Formula & Space group & Case & Method & Result & lab value \\
\hline
wurtzite cadmium telluride & P6$_{3}$mc & (10$\bar{1}$0) in-plane biaxial strain of +0.8% & DFT (r2SCAN) & V/N 35.6 Å³ per atom & unstrained CdTe (F-43m): volume 34.01 Å³/atom (diffraction) \\
monoclinic Mg$_{4}$AuCu$_{2}$Al & C2/m & +2.25% shear deformation between [100] and [010] & hybrid DFT (HSE06) & mean density of states in a window of roughly ±0.2 eV centred on E$_{F}$ 0.215 states/eV per atom & - \\